With r2SCAN, we obtain for tetragonal Zn₃Al (space group I4/mmm) a mean atomic volume of 15 Å^3/atom. With rev-vdW-DF2, we obtain for trigonal Ti₂S₂SeTe (space group P3m1) a mean atomic volume of 22 Å^3/atom. With SevenNet-l3i5 (machine-learned potential), we obtain for tetragonal Hf₂WRu (space group P4/mmm) a mean atomic volume of 18 Å^3/atom. With r2SCAN, we obtain for orthorhombic La₂Al₂O₂Se₃S (space group Pmc2₁) a mean atomic volume of 20 Å^3/atom. Calculations on rhombohedral Li₄Ge₄AsP₃ (space group R3m) with HSE06 yield a mean atomic volume of 19 Å^3/atom. Calculations on NiSi2 (space group Fm-3m) (+3% uniaxial strain along [110]) with GFN1-xTB (tight binding) yield a mean atomic volume of 15 Å^3/atom. In the lab, unstrained NiSi2 (Fm-3m) shows a volume of 13.17 Å³/atom (diffraction). With r2SCAN, we obtain for Mg3Cd2HgTe6 (space group P3m1) a mean atomic volume of 35 Å^3/atom. Calculations on tetragonal Pt₂CdZn (space group P4/mmm) with MACE-MPA-0 (machine-learned potential) yield a mean atomic volume of 16 Å^3/atom. Experiment gives it a volume of 15.22 Å³/atom (diffraction). With r2SCAN-L, we obtain for orthorhombic Cu₂SiS₃ (space group Cmc2₁) (+1.5% biaxial strain in the (010) plane) a mean atomic volume of 18 Å^3/atom. With HSE06+D3, we obtain for NO2 (space group Im-3) (at 1 GPa) a mean atomic volume of 12 Å^3/atom. In experiments on NO2 (Im-3) at ambient pressure, the volume is 12.94 Å³/atom (100 K, diffraction). With LDA, we obtain for orthorhombic PtAu₃ (space group Pmm2) a mean atomic volume of 16 Å^3/atom. With SevenNet-l3i5 (machine-learned potential), we obtain for ScTaB4 (space group Immm) a mean atomic volume of 9 Å^3/atom.